- Ba2SOCl2 in C2, No. 5: rev-vdW-DF2 calculated smallest direct gap 2.159 eV
- VCsN2 in Fd-3m, No. 227, +0.5% axial strain in the [110] direction: PBEsol calculated smallest direct gap 0.563 eV
- Ge2H12B2N2 in P21/c: DD-RSH-CAM calculated smallest direct gap 6.632 eV
- ZrSrTeO6 in P312, No. 149: DD-r²SCANH calculated smallest direct gap 6.059 eV, median energy of the optical transitions 12.55 eV
- ZrAl2CaO6 in R3, No. 146: r2SCAN calculated smallest direct gap 4.955 eV
- Ba3Y4O9 in R3: HSE06 calculated smallest direct gap 4.944 eV; vs measured: band gap = 5.59 eV (powder, diffuse reflectance)
- BaZn2P2 in P-3m1: r2SCAN calculated smallest direct gap 1.090 eV
- TlNa2Br3 in Immm, No. 71: PBEsol calculated smallest direct gap 3.091 eV
- InLuOSe2 in P4/nmm, No. 129: DSH calculated smallest direct gap 1.542 eV
- xenon in P6_3/mmc, No. 194, (0001)-plane biaxial strain: -1.2%: HISS calculated smallest direct gap 7.848 eV; vs measured: unstrained Xe (fcc, Fm-3m): band gap = 9.3 eV
- PtSnTiS6 in P-31c, No. 163: HSE06 calculated smallest direct gap 1.720 eV
- ZrMg2GeN4 in P2/m, No. 10, lattice parameters set to Mg2ZrSnN4 values: HSE06 calculated smallest direct gap 1.220 eV